PbZnSSe [R3m]; PET-OMAD-S (machine-learned potential) (remark: without LO-TO splitting); ω_max(Γ): 276 cm-1
Sr2TiSnO6 [P4/mmm]; r2SCAN meta-GGA (remark: doubtful: it includes the strain energy of another functional's geometry); formation energy: -2.99 eV/atom
monoclinic VTaS5 [Pm], P = 1 GPa; DFT-LDA; total magnetic moment per atom: 0.00 Bohr magnetons per atom
ordered Sn0.5Ge0.5S, ultrathin sheet, in-plane uniaxial ε = -0.75%, ⊥ shortest lattice translation; rev-vdW-DF2; strain energy: 0.132 meV atom⁻¹; in-plane uniaxial stress (+ tensile, − compressive): -0.174 N/m
tetragonal Mo4Cr2NbHf [P4/mmm], uniaxially strained by +1% along [001]; r2SCAN meta-GGA; strain energy: 1.337 meV atom⁻¹; uniaxial tensile stress (negative in compression): 2.929 GPa
SnBiAuTe4, sheet; DFT (PBE) (remark: doubtful); work function Φ: 4.69 eV
rhombohedral Pt3Co3Fe2 [R-3m]; PW91; N(E) within ~0.2 eV of E_F: 0.969 states/eV per atom; electron spin polarization in an energy window around E_F: -67.60 %; largest atomic spin magnetic moment: 2.966 μB
rhombohedral GaInO3 [R3c], uniaxially strained by +4.5% along [0001]; DFT (PBEsol); average volume per atom: 11.3 Å³ per atom; vs experiment: unstrained GaInO3 (P63/mmc): volume 11.42 Å³/atom (diffraction)
cubic Ca3AsSb [Pm-3m]; vdW-DF-C09; calculated minimum direct energy gap: 0.473 eV
fergusonite TaYO4 [C2/c]; DFT (PBE) (remark: doubtful: it includes the strain energy of another functional's geometry); total energy with respect to the P-4m2 structure: -216.7 meV atom⁻¹
rock-salt ScSb [Fm-3m], uniaxially strained by -1% along [001]; DFT-LDA; lowest optical phonon frequency at Γ (imaginary shown as negative): 226.5 cm-1
Bh PtCo [P-6m2], P = 8 GPa; DFT-LDA; N(E) within ~0.2 eV of E_F: 0.977 states/eV per atom; average band velocity magnitude at E_F: 3.691 10⁵ m/s; electron spin polarization in an energy window around E_F: -62.35 %; largest atomic spin magnetic moment: 1.828 μB; vs experiment: PtCo (CuAuI type, P4/mmm) at ambient pressure: ordered moment 1.6 μB (for Co, ordered)
rhombohedral ordered LiTa0.5Nb0.5O3 [R-3]; MACE-MPA-0+D3(BJ) (machine-learned potential); c44: 106.7 GPa
BaGa2H2 [P-3m1], -1.5% uniaxial strain along [0001]; r2SCAN meta-GGA (remark: without LO-TO splitting); ω_max(Γ): 1484 cm-1
rhombohedral SnBi2CaO6 [R-3], biaxially strained by +0.75% in the (0001) plane; DFT (PBE) (remark: doubtful); electron band mass: 0.60 m0
monoclinic AlInScN3 [C2/m]; WC (remark: doubtful); hole effective mass m_h* harmonically averaged over directions: 0.595 m0